Simulation summary

- C6H4O4N2 (No. 14): r²SCAN+rVV10 shear modulus 6 GPa, Young's modulus 15 GPa
- powellite (calcium molybdate), (001) surface plane: the study of adsorption in HSE06 (starting from r²SCAN's structures) adsorption energy of CO by HSE06 -0.23 eV
- TiSnO4 (No. 113), put: acceptor, on: cation, density: saturated, kelvin: 300, level: hse06-edges: py-sc-fermi, on r²SCAN's energies with HSE06's band edges (remark: or more) log10 of the dissolved acceptor atoms per cm³ 20.9
- MgBe2Se3 (No. 9): a hybrid's calculation of manganese's light (HSE06 ΔSCF on r²SCAN+U's structure, scaled to measurement) energy of Mn²⁺'s emission 2.081 eV
- Ta4Nb4Ru (No. 139): r2SCAN meta-GGA volume 17.4 Å³ per atom
- (101) rubidium tetraperoxoniobate surface (No. 121): r2SCAN meta-GGA surface energy 0.33 J/m²
- (100) Ag2CdSiSeS3 surface (No. 31), slab: large: the study of adsorption in HSE06+D4 (starting from r²SCAN's structures) (remark: at this coverage) adsorption energy of H by HSE06+D4 0.83 eV
- (010) MnFe6Ga6 surface (No. 71): r2SCAN meta-GGA (remark: on the Ga side of (010), next to Fe) barrier to splitting adsorbed H2O in r2SCAN 0.65 eV, barrier to splitting gaseous H2O in r2SCAN 0.17 eV, energy of H2O's fragments side by side in r2SCAN -1.65 eV, transition-state energy for splitting H2O in r2SCAN 0.17 eV